First-principles data

HSE03 run on ZrVS4 (P-6m2) finished: magnetic moment = 0.18 μB per atom
RPBE run on Ba2RuNbO6 (P4/mmm), +3% biaxial strain in the (001) plane finished: magnetic moment = 0.14 μB per atom
PBEsol run on MnCoPtNi (Pmm2), -0.5% biaxial strain in the (100) plane finished: magnetic moment = 1.48 μB per atom
PBEsol run on Rb3CrH6 (I4/mmm) finished: magnetic moment = 0.30 μB per atom
LDA run on RuCoNi3Al5 (Amm2) finished: magnetic moment = 0.02 μB per atom
HSE06 run on CrI2 (P2_1), +3% biaxial strain in the (010) plane finished: magnetic moment = 0.00 μB per atom
PBE run on YV2Fe4Si6 (Cmcm) finished: magnetic moment = 0.00 μB per atom
PBE+D3(BJ) run on Sr3Co2O5Cl2 (I4/mmm), +0.75% uniaxial strain along [110] (remark: doubtful) finished: magnetic moment = 0.26 μB per atom
r2SCAN run on CoCu (P6_3/mmc) finished: magnetic moment = 0.89 μB per atom
PBE+U run on Fe3ReO6 (P2_1/c) finished: magnetic moment = 1.10 μB per atom
r2SCAN run on Na3AgFeO3 (Cc) finished: magnetic moment = 0.50 μB per atom
r2SCAN run on La4PdCoO8 (C2/m) finished: magnetic moment = 0.20 μB per atom
LDA run on MnPS3 (C2/m), +3.6% shear strain between [010] and [100] finished: magnetic moment = 0.00 μB per atom
PBE run on rhombohedral LiNiO2, +2.4% biaxial strain in the (0001) plane finished: magnetic moment = 0.25 μB per atom
LDA run on Fe2RuPb (Fm-3m), on the lattice of Fe2RuGa finished: magnetic moment = 0.92 μB per atom
PBE run on CrFeNi2P2 (P-62m), +3% biaxial strain in the (0001) plane finished: magnetic moment = 0.70 μB per atom
RPBE run on Sb2TiFeO6 (Pmm2) (remark: not the ground state) finished: magnetic moment = 0.40 μB per atom
PBEsol run on SmCo2Ge2 (I4/mmm), -2.4% biaxial strain in the (001) plane, other dimensions held finished: magnetic moment = 1.16 μB per atom
PBE run on gamma′-Fe4N (Pm-3m) finished: magnetic moment = 2.00 μB per atom [expt.: saturation moment per atom = 1.76 μB (γ', low temperature)]
RPBE run on hcp Co (P63/mmc), started as hcp finished: magnetic moment = 1.63 μB per atom [expt.: saturation moment per atom = 1.72 μB (single crystal, Magnetization curves down to 2.4 K)]
r2SCAN run on MgCd2MnS4 (Pm), +5.4% shear strain between [100] and [001] finished: magnetic moment = 0.62 μB per atom
r2SCAN run on CaPbCrNbO6 (F-43m), on the lattice of SrPbCrNbO6 finished: magnetic moment = 0.30 μB per atom
PBE run on double perovskite Ba2NaOsO6 finished: magnetic moment = 0.06 μB per atom [expt.: saturation moment per atom = 0.02 μB (double perovskite)]
r2SCAN run on CoSeO4F (C2/c) finished: magnetic moment = 0.00 μB per atom